Calculated properties

[DFT (PBEsol)] carborundum (space group P3m1), biaxially strained by +1.5% in the (0001) plane: lattice strain perpendicular to the (0001) planes = -0.319 %
[PBE+D4] CsCl-type MgAg, under 15 GPa: electronic DOS in a window of about ±0.2 eV centered on the Fermi energy = 0.260 states/eV per atom, average Fermi velocity = 13.18 10⁵ m/s, free-carrier plasma energy averaged over all directions = 8.930 eV, direction-averaged resistivity scaling figure of merit (ρ0λ) = 8.511 10⁻¹⁶ Ω m²
[PET-MAD-S 1.6 (machine-learned potential)] yttrium hypocarbide (space group R3̄m): V/N = 23.5 Å^3/atom; vs experiment: volume = 22.71 Å³/atom (diffraction)
[DFT (PBEsol)] HfTiB2 (space group P4/mmm): ΔEf = -0.35 eV per atom